Fe₂SeS [No. 26] was studied in MACE-MPA-0 (machine-learned potential) (remark: without LO-TO splitting), where its highest-frequency Γ mode without LO–TO splitting equals 354 cm^-1.
PbSi₄Ge₅ [No. 119] was studied in DFT-PBEsol, where its enthalpy of formation equals 0.1 eV per atom.
Ga₆SbBi₅ [No. 8] ([010] axis strained by -4.5%, remaining dimensions unchanged) was studied in rev-vdW-DF2, where its computed band gap equals 0.0 eV.
ZrO2 [Fm-3m] (on the lattice of CeO2) was studied in DFT-PBE, where its computed band gap equals 2.7 eV. In experiments on unstrained ZrO2 (cubic fluorite, Fm-3m), the band gap is 5.8 eV (indirect).
CaAl₂SnO₆ [No. 155] (under an applied pressure of 10 GPa) was studied in PBE0@PBE, where its computed band gap equals 3.6 eV.
W₃MoS₇Se [No. 156] (uniaxial strain ∥ [11̄00]: -1%) was studied in PBE+D3(BJ), where its direction-averaged hole mass mh (harmonic mean) equals 0.875 m_0, its E_strained − E_unstrained equals 1.357 meV per atom and its σ_uniaxial (tensile > 0) equals -2.361 GPa.
Within optB88-vdW, α-AlF3 [R-3c] is found to have a volume of 11 Å^3/atom. In the lab, it shows a volume of 10.90 Å³/atom (diffraction).
CdZn₃S₂Te₂ [No. 115] (-0.8% biaxial strain parallel to (001)) was studied in DFT (LDA), where its E_strained − E_unstrained equals 0.638 meV per atom and its mean in-plane stress (negative in compression) equals -0.536 GPa.
InGaPSb [No. 25] was studied in PET-MAD-S 1.6 (machine-learned potential), where its volume equals 27 Å^3/atom.
Ga₂PAs [No. 156] (-1% biaxial strain parallel to (101̄0)) was studied in PET-OMat-S (machine-learned potential) (remark: without LO-TO splitting), where its highest-frequency Γ mode without LO–TO splitting equals 340 cm^-1.
Within DFT (LDA), ZrNbCN [P4mm] (+3% uniaxial strain along [001]) is found to have a computed band gap of 0.0 eV.
Within DFT-PBEsol, CsVBr₃ [No. 194] (+4.5% biaxial strain parallel to (101̄0)) (remark: not the ground state) is found to have a length of lattice vector c of 6.673 Å, a mass per unit volume of 4.290 g/cc, a mean nearest-neighbor separation of 2.830 Å, a shortest center-to-vertex distance in the Cs coordination polyhedron of 3.675 Å, a largest Cs–ligand distance in the first coordination shell of 4.108 Å and an εzz (z normal to the (101̄0) plane) of -2.285 %. As measured, unstrained CsVBr3 (CsNiCl3 type, P63/mmc) has a = 7.56, c = 6.32 Å.
An atomically thin sheet of WSeTe was studied in DFT-r2SCAN (remark: doubtful), where its EA equals 3.1 eV.
LiNbO3-type manganese metastannate (+1% biaxial strain parallel to (0001)) was studied in DFT-PBEsol, where its a equals 5.417 Å, its length of lattice vector c equals 13.92 Å, its mass per unit volume equals 6.244 g/cc, its mean nearest-neighbor separation equals 2.068 Å, its shortest center-to-vertex distance in the Sn coordination polyhedron equals 2.067 Å and its largest Sn–ligand distance in the first coordination shell equals 2.138 Å.
Within MS2, In₂ClBr [No. 166] is found to have a volume of 34 Å^3/atom.
Within MACE-MPA-0 (machine-learned potential), TiTaGe₂Si₂ [No. 22] (-0.8% biaxial strain parallel to (001)) is found to have a volume of 15 Å^3/atom.
Within DFT-PBEsol, K₄SrSe₂I₂ [No. 123] is found to have a single-crystal elastic constant C11 of 15.03 GPa, a single-crystal elastic constant C12 of 15.11 GPa, a single-crystal elastic constant C13 of 9.09 GPa, a single-crystal elastic constant C33 of 14.85 GPa and a single-crystal elastic constant C44 of 2.49 GPa.
Ba₂SrTi₃O₉ [No. 99] was studied in vdW-DF-cx, where its direction-averaged hole mass mh (harmonic mean) equals 1.259 m_0.
Within DFT-PBE, L12 Pt₃Mn (AFM, alternating (111) planes) is found to have a volume of 15 Å^3/atom. As measured, Pt3Mn (Pm-3m) has a volume of 14.80 Å³/atom (diffraction).
rutile-type iridium oxide (+0.5% biaxial strain parallel to (110)) was studied in DFT-PBE, where its a equals 4.534 Å, its length of lattice vector c equals 3.196 Å, its mass per unit volume equals 11.33 g/cc, its mean nearest-neighbor separation equals 1.980 Å, its shortest center-to-vertex distance in the O coordination polyhedron equals 1.973 Å and its largest O–ligand distance in the first coordination shell equals 2.018 Å. When unstrained IrO2 (rutile, P42/mnm) is measured, a = 4.49, c = 3.14 Å. When unstrained IrO2 (tetragonal, P42/mnm) is measured, the density is 11.7 g/cm³ (298 K).
tetragonal PbTiO3 [P4mm] (+3% biaxial strain in the (110) plane) was studied in WC, where its computed band gap equals 1.7 eV.
cuprous aluminate [No. 156] (under an applied pressure of 4 GPa) was studied in DFT-PBE, where its a equals 3.040 Å, its length of lattice vector c equals 5.503 Å, its mass per unit volume equals 4.619 g/cc, its mean nearest-neighbor separation equals 1.828 Å and its average of the 4 shortest interatomic distances from the Al site equals 1.813 Å. When CuAlO2 (delafossite, R-3m) at ambient pressure is measured, the density is 5.06 g/cm³.
Within PBE+U, Tl₂In₂V₂O₇ [No. 164] is found to have an enthalpy of formation of -1.8 eV per atom.
Within DFT-HSE06, barium orthostannate [No. 139] is found to have a computed band gap of 3.9 eV.
Within DFT-r2SCAN, Hg₂Cd₂S₃Se [No. 156] is found to have a CBM effective mass of 0.05 m_0.
Within DFT-PBE, In₅PAs₄ [No. 119] (+3% biaxial strain parallel to (001)) is found to have an a of 4.479 Å, a length of lattice vector c of 29.64 Å, a mass per unit volume of 5.053 g/cc, a mean nearest-neighbor separation of 2.680 Å, a shortest center-to-vertex distance in the In coordination polyhedron of 2.639 Å and a largest In–ligand distance in the first coordination shell of 2.699 Å.
Hf₂CSi [No. 59] was studied in SCAN (remark: doubtful: it includes the strain energy of another functional's geometry), where its enthalpy of formation equals -0.7 eV per atom.
Ba₃ZrTi₂O₉ [No. 99] (under an applied pressure of 15 GPa) was studied in DFT-HSE06, where its computed minimum direct band gap equals 3.406 eV.
Within PET-OMat-S (machine-learned potential), nickel selenide [No. 216] (lattice parameters set to CuSe values) is found to have an incompressibility of 49 GPa.
Within TPSS, tin dioxide [No. 180] is found to have a computed band gap of 2.2 eV. When SnO2 (phase not stated) is measured, the band gap is 3.5 eV (approximate value, undoped n-type).
Within DFT-r2SCAN, BaSrFeBiO₆ [No. 216] (uniaxial strain ∥ [110]: +1%) (remark: not the ground state; doubtful) is found to have an average DOS within approximately ±0.2 eV of the Fermi level of 0.050 states/eV per atom and a spin polarization P close to the Fermi level of 47.10 %.
In₂CS [No. 156] was studied in PET-OMat-S (machine-learned potential), where its single-crystal elastic constant C44 equals 23.07 GPa, its VRH Poisson's ratio equals 0.273, its longitudinal sound speed in the polycrystalline material equals 4.488 km/s, its vt (polycrystal) equals 2.507 km/s and its Debye temperature ΘD from the average sound velocity equals 299.1 K.